Crystal & Space group & System & Functional & Remark & Result & measured \\
\hline
HfTiS3Se & Cm & +5.4% shear strain between [001] and [010] & DFT-LDA & doubtful: the gap is so narrow that the bands may be crossed or inverted & calculated lowest direct bandgap 0.303 eV & - \\
C14H14Cl2CdN2O & P-1 & - & r2SCAN+D3(BJ) & - & calculated lowest direct bandgap 2.146 eV & - \\
C7H10O5 & P21 & - & DD-RSH-CAM & - & calculated lowest direct bandgap 9.873 eV & - \\
Zr2TiS3Se3 & R3 & +1% uniaxial strain along [11-20] & rev-vdW-DF2 & doubtful: the gap is so narrow that the bands may be crossed or inverted & calculated lowest direct bandgap 0.603 eV & - \\
YScCu$_2$O$_2$Se$_2$ & P4mm & - & HSE06 hybrid DFT & - & calculated lowest direct bandgap 2.320 eV & - \\
Cu$_3$AuS$_2$ & R32 & uniaxial [0001] strain of +3% & GW (G₀W₀@r2SCAN) & - & calculated lowest direct bandgap 1.729 eV & - \\
CuCNS & P63mc & -1.5% uniaxial strain along [11-20] & HSE06 hybrid DFT & - & calculated lowest direct bandgap 3.553 eV; strain energy 0.451 meV/atom; axial stress under uniaxial loading (tensile positive) -0.489 GPa & CuCNS (rhombohedral beta-CuCNS, R3m): smallest direct gap 3.84 eV (film, UV-vis absorption) \\
GeSi$_{11}$ & P31m & - & MN12-SX & - & calculated lowest direct bandgap 1.310 eV & - \\
Fe2S2SeTe & #6 & +1% biaxial strain in the (100) plane & MS2 & doubtful: the gap is so narrow that the bands may be crossed or inverted & calculated lowest direct bandgap 0.306 eV & - \\
HfTi3Si2C6 & P3m1 & - & ωB97X & - & calculated lowest direct bandgap 5.711 eV & - \\
CuInTe$_2$ & Pmn2$_1$ & - & HSE06 hybrid DFT & - & calculated lowest direct bandgap 0.337 eV & CuInTe2 (I-42d): band gap 0.96 eV (approximate) \\
Cu$_2$GeO$_3$ & Cc & - & TASK & - & calculated lowest direct bandgap 0.686 eV & - \\
PbSrTi$_2$O$_6$ & P4/mmm & cell parameters taken from BaSrTi$_2$O$_6$ & mBJ & - & calculated lowest direct bandgap 2.748 eV & - \\
CsHN$_2$MoO$_9$ & P2$_1$/c & - & DD-r2SCANH+SOC & - & calculated lowest direct bandgap 7.775 eV & - \\
GeSSe & Ima2 & cell parameters taken from SiSSe & PBEsol+D3 & - & calculated lowest direct bandgap 0.904 eV & - \\
VCoNiSi$_3$ & R3m & uniaxial [1-100] strain of +2.25% & HSE06 hybrid DFT & - & calculated lowest direct bandgap 1.264 eV; median ħω of optical transitions 3.012 eV & - \\
Mg$_2$Zn$_3$S$_2$Se$_3$ & Imm2 & +2% equibiaxial strain in (010) & DD-r2SCANH+SOC & - & calculated lowest direct bandgap 3.349 eV & - \\
PbHg$_2$ZnTe$_4$ & R3m & - & evGW0@r2SCAN & - & calculated lowest direct bandgap 0.775 eV & - \\
Ag$_2$SnS$_2$Te & Cmc2$_1$ & uniaxial [100] strain of +1.5% & SCAN0 & - & calculated lowest direct bandgap 1.984 eV & - \\
corundum-type In$_2$S$_3$ & - & - & DFT-LDA & - & calculated lowest direct bandgap 0.413 eV & In2S3 (β, I41/amd): smallest direct gap 2.03 eV (300 K, optical) \\
K$_8$AgAuBr$_6$ & Immm & - & HSE06 hybrid DFT & - & calculated lowest direct bandgap 2.664 eV & - \\
AgBC$_4$As$_4$ & P-43m & - & HSE03 & - & calculated lowest direct bandgap 3.383 eV; m$_h$* (harmonic average over directions) 2.285 m0; median ħω of optical transitions 4.737 eV & - \\
CsNbS$_2$ & P-6m2 & - & HSE06 hybrid DFT & - & calculated lowest direct bandgap 1.384 eV; shear modulus (VRH average) 47.50 GPa; VRH Young's modulus 117.5 GPa; stiffness matrix element C11 143.1 GPa; stiffness matrix element C12 49.97 GPa; stiffness matrix element C13 26.28 GPa & - \\
Li2CaPH & Cmcm & - & HSE06 hybrid DFT & - & calculated lowest direct bandgap 2.411 eV & - \\
Sr$_3$V$_2$O$_8$ & C2 & -1.6% equibiaxial strain in (001) & HSE06 hybrid DFT & - & calculated lowest direct bandgap 5.440 eV & unstrained Sr3V2O8 (R-3m): band gap 3.75 eV (powder, UV-vis diffuse reflectance) \\
C$_3$H$_5$N$_9$ & P-1 & +3% equibiaxial strain in (001) & r2SCAN+D3(BJ)-ATM & - & calculated lowest direct bandgap 3.725 eV & - \\
RuO4 & C2/c & +2% biaxial strain in the (001) plane & CAM-B3LYP & - & calculated lowest direct bandgap 6.967 eV & - \\
LaFCl2 & P63/mmc & +1.6% biaxial strain in the (0001) plane & HSE12s & - & calculated lowest direct bandgap 6.079 eV & - \\
Ga$_2$Si$_2$O$_7$ & C2/m & - & HSE06 hybrid DFT & - & calculated lowest direct bandgap 5.692 eV; m$_h$* (harmonic average over directions) 1.510 m0 & - \\
SnSiGeO6 & P1 & - & HSE06@PBE & - & calculated lowest direct bandgap 4.998 eV & - \\
CdSnSSe & P6$_3$mc & - & HSE06 hybrid DFT & - & calculated lowest direct bandgap 0.925 eV; median ħω of optical transitions 4.308 eV & - \\
CuAg$_3$Hg$_2$Si$_2$S$_8$ & P1 & 1.5 GPa & evGW0@r2SCAN & - & calculated lowest direct bandgap 1.420 eV & - \\